Simulation summary

Within PET-OMAD-S (machine-learned potential), BaRh2Sn in R-3m (-0.75% uniaxial strain along [0001]) (remark: without LO-TO splitting) is found to have an ω_max(Γ) of 217 cm^-1. Within r²SCAN+D3(BJ), solid hydrogen peroxide (HO) is found to have an atomic volume of 7.4 Å³/atom. As measured, it has a volume of 8.24 Å³/atom (diffraction). Hg3MgSe4 in R3m, #160 was studied in GGA-PBEsol, where its K_0 equals 50 GPa. RuNO2F6 in Cmmm (at 6 GPa) was studied in r²SCANh, where its magnetization M equals 0.30 μB per atom. MgCuO2 in Cmme (+3% uniaxial strain along [010]) was studied in HSE06 hybrid DFT, where its atomic volume equals 9.6 Å³/atom. Within HSE06 hybrid DFT, half-Heusler LuPdBi in F-43m is found to have an atomic volume of 24.1 Å³/atom. Within GGA-PBEsol, ZrNi2Si2 in I4/mmm is found to have an atomic volume of 13.4 Å³/atom. In experiments on ZrNi2Si2 (I4/mmm), the volume is 13.61 Å³/atom (diffraction). Ga2Se2Te in Immm, #71 was studied in vdW-DF3-opt2 (remark: doubtful), where its density of states N(E) averaged over approximately E_F ± 0.2 eV equals 0.442 states/eV per atom. Sc2AlN3 in P2/m, #10 was studied in optPBE-vdW, where its hole effective mass (harmonic mean over directions) equals 0.330 m0. Within optB88-vdW, CaPbSe2 in R-3m, #166 is found to have an average electron effective mass of 0.21 m0. Mg2ZnSeTe2 in I-4m2, #119 was studied in LAK, where its hole effective mass (harmonic mean over directions) equals 0.435 m0. GaInNAs in Pmn21, #31 (-3% (001) biaxial strain, out-of-plane dimension fixed) was studied in r2SCAN meta-GGA, where its density of states N(E) averaged over approximately E_F ± 0.2 eV equals 0.014 states/eV per atom, its E(ε) − E(0) equals 24.59 meV/atom and its ⟨σ_∥⟩ (tension positive) equals -7.500 GPa. Within HSE06 hybrid DFT, MnFe2Ni3 in P4/mmm, #123 is found to have a density of states N(E) averaged over approximately E_F ± 0.2 eV of 0.204 states/eV per atom, a spin polarization P close to the Fermi level of 18.62 % and a maximum atom-resolved spin moment of 4.158 μB. OsSi4As4 in P1, #1 (constrained to the OsSi4P4 lattice) was studied in PBE0+SOC, where its computed direct band gap equals 3.067 eV. Within GGA-PBEsol, TlPbTeCl in R3m, #160 is found to have an atomic volume of 32.9 Å³/atom. Within GGA-PBEsol, Pt2CuAl3 in P-3m1, #164 is found to have an elastic constant C33 of 300.1 GPa, an elastic constant C44 of 51.60 GPa, a polycrystalline Poisson's ratio ν (Hill average) of 0.358, a longitudinal wave velocity of the polycrystalline aggregate of 4.836 km/s, a shear sound speed (polycrystalline) of 2.273 km/s and a Debye temperature from elastic wave velocities of 317.1 K.